DFT results

In₂GaAlP₄ (P4̄m2)
functional: LDA
formation energy per atom: -0.34 eV atom⁻¹

Mg3Zn3S4Te2 (P3m1)
functional: MACE-MPA-0 (machine-learned potential)
remark: without LO-TO splitting
maximum zone-center phonon frequency (no LO-TO splitting): 339 cm⁻¹

B₃N₂P (Imm2), +2.4% biaxial strain in the (100) plane
functional: AM05
V/N: 7.9 Å3/atom

SrCaS₂ (R3̄m), +1% biaxial strain in the (10-10) plane
functional: r2SCAN
lattice strain Δd/d0 of the (101̄0) planes: -0.648 %

3R-WS2 (R3m), -0.5% uniaxial strain along [11-20]
functional: r2SCAN+D3(BJ)
remark: without LO-TO splitting
maximum zone-center phonon frequency (no LO-TO splitting): 439 cm⁻¹
experimental value: WS2 (P63/mmc): highest zone-centre phonon 438 cm⁻¹ (at 300 K, by infrared reflectance, on a pressed pellet)

Nb3Rh (Pm-3n), +2% biaxial strain in the (111) plane
functional: MS1
V/N: 17.2 Å3/atom
experimental value: unstrained Nb3Rh (Pm-3n): volume 16.73 Å³/atom (diffraction)

NiRhAl₂ (P3m1)
functional: HSE12+SOC
V/N: 13.5 Å3/atom

Ti₃Pt (Pm3̄n)
functional: SCAN
remark: doubtful: it includes the strain energy of another functional's geometry
formation energy per atom: -0.85 eV atom⁻¹